Calculations on Cu₄Cd₂HfSnS₈ (space group Amm2) (+1.6% uniaxial strain along [100]) with hybrid DFT (HSE06) yield a theoretical band gap of 1.65 eV.

With HISS, we obtain for CrB-type YGe a density of states within about 0.2 eV of the Fermi level of 0.373 states/eV per atom, a mean Fermi velocity of 5.963 10⁵ m/s, a shear modulus (Hill average) of 64.59 GPa, a Young's modulus (Hill average) of 155.5 GPa, a Poisson's ratio (Hill average) of 0.204 and a longitudinal speed of sound in a polycrystal of 5.399 km/s.

Calculations on PdTaNbTe₆ (space group Cm) with PET-OMAD-S (machine-learned potential) (remark: doubtful: it includes the strain energy of another functional's geometry) yield a formation energy of -0.38 eV/atom.

With N12, we obtain for TaRuFeIn (space group F-43m) (on the lattice of TaRuFeAl) a density of states within about 0.2 eV of the Fermi level of 0.177 states/eV per atom, a mean Fermi velocity of 2.375 10⁵ m/s, a shear modulus (Hill average) of 145.1 GPa, a Young's modulus (Hill average) of 381.6 GPa, an elastic constant C11 of 520.0 GPa and an elastic constant C12 of 255.2 GPa.

Calculations on ordered Al₀.₅Ga₀.₅Te (space group P4/nmm) (-0.5% biaxial strain in the (001) plane) with DFT-PBEsol yield an energy relative to the unstrained cell of 0.566 meV/atom and a mean in-plane stress, positive in tension of -0.710 GPa.

With SG4, we obtain for HgTlN₃O₆ (space group R3) a theoretical band gap of 1.16 eV.

With DFT (r2SCAN), we obtain for BaZrAs₂ (space group P6₃/mmc) (+1% biaxial strain in the (10-10) plane) a lattice constant c of 14.96 Å, a density of 5.792 g/cm³, a mean distance to the nearest neighbour of 2.902 Å, a shortest distance from As to its first shell of neighbours of 2.783 Å, a longest distance from As to its first shell of neighbours of 2.800 Å and a strain normal to the (10-10) plane of -0.813 %.

Calculations on CsTmS₂ (space group P6₃/mmc) with HSE12s yield a magnetic moment of 0.50 μB/atom.

Calculations on Pd₃In₂Sn₃ (space group R3̄m) with DFT (r2SCAN) yield a volume of 20.6 Å³/atom.

Calculations on BaMgAsH (space group P4/nmm) with SevenNet-0 (machine-learned potential) yield a bulk modulus of 41 GPa.

Calculations on gray As (space group R3̄m) (+1% uniaxial strain along [1-100]) with PET-OMAD-S+D3(BJ) (machine-learned potential) (remark: doubtful: it relaxed to a cell whose proportions differ from the given one's by over 8%) yield an energy relative to the unstrained cell of 0.624 meV/atom and a uniaxial stress, positive in tension of 1.004 GPa.

Calculations on BaNbSbO₆ (space group P312) with PET-OMAD-S (machine-learned potential) yield a lowest optical phonon at the zone centre (negative if imaginary) of 79.49 cm⁻¹.

With LDA (VWN), we obtain for Zr₄MoN₅ (space group R3̄m) a density of states within about 0.2 eV of the Fermi level of 0.460 states/eV per atom.

With HSE06+D3, we obtain for ZrSnTe₄ (space group Cmc2₁) (+0.75% uniaxial strain along [010]) a theoretical smallest direct gap of 0.820 eV.

With EAM (force field), we obtain for WMo₆ (space group I4/mmm) a bulk modulus of 276 GPa.

Calculations on SrAg2AuGa4 (space group I4/mmm) (+2.4% uniaxial strain along [001]) with DFT (r2SCAN) yield a density of states within about 0.4 eV of the Fermi level of 0.371 states/eV per atom and a uniaxial stress, positive in tension of 0.945 GPa.

With GFN1-xTB (tight binding), we obtain for W₂NbS₅Te (space group P3m1) a bulk modulus of 67 GPa.

Calculations on RaPtCl₆ (space group R3̄m) with DFT-PBEsol yield a shear modulus (Hill average) of 10.79 GPa, a Young's modulus (Hill average) of 28.20 GPa, an elastic constant C11 of 28.35 GPa, an elastic constant C12 of 15.93 GPa and an elastic constant C13 of 19.60 GPa.

With hybrid DFT (HSE06), we obtain for ordered Ba₀.₅Sr₀.₅Ge₂O₃ (space group Amm2) an electron effective mass of 0.34 m_e.

With DFT-PBEsol, we obtain for ordered Ag₂Si₀.₅Ge₀.₅S₃ (space group P1) (+1% uniaxial strain along [100]) a volume of 21.0 Å³/atom.

With rVV10, we obtain for C₂Cl₄N₃P (space group Cmcm) a volume of 19.0 Å³/atom.

With hybrid DFT (HSE06), we obtain for BaF2 (space group P4/nmm) (-1% uniaxial strain along [110]) a mean transverse strain of 0.344 %.

Calculations on BaAgP (space group P6₃/mmc) with DFT (r2SCAN) yield a volume of 26.4 Å³/atom. Experiment gives it a volume of 25.76 Å³/atom (diffraction).

Calculations on Cu₂Al₅ (space group I4/mmm) (-2.25% biaxial strain in the (100) plane) with WC yield a density of states within about 0.2 eV of the Fermi level of 0.350 states/eV per atom.

Calculations on WFeIr₂ (space group P4/mmm) (on the lattice of NbFeIr2) with DFT (r2SCAN) (remark: doubtful) yield a bulk modulus of 263 GPa.

With hybrid DFT (HSE06), we obtain for SrPb₂SnTe₃S (space group Pm) a theoretical smallest direct gap of 1.306 eV and a hole mass (harmonic mean over directions) of 0.151 m_e.

With rMS-RPBEl, we obtain for ZrIr7 (space group Fm-3m) (-1% uniaxial strain along [110]) a density of states within about 0.2 eV of the Fermi level of 0.725 states/eV per atom.

Calculations on Ti₂Co₃NiAl₁₀ (space group Amm2) (+0.8% uniaxial strain along [010]) with MACE-MPA-0 (machine-learned potential) yield a volume of 13.8 Å³/atom.

With hybrid DFT (HSE06), we obtain for tausonite (SrTiO₃) (+4.5% shear strain between [001] and [110]) a mean distance to the nearest neighbour of 2.102 Å, a shortest distance from Sr to its first shell of neighbours of 2.713 Å and a longest distance from Sr to its first shell of neighbours of 2.800 Å.

With DFT-PBEsol, we obtain for cubic perovskite KMnCl₃ a magnetic moment of 0.00 μB/atom.

With DFT (LDA), we obtain for MnAl₆Ga₂ (space group P6̄2m) a lowest optical phonon at the zone centre (negative if imaginary) of 83.27 cm⁻¹.

Calculations on YCu2O4 (space group I41/a) with DFT-PBEsol yield a volume of 10.7 Å³/atom.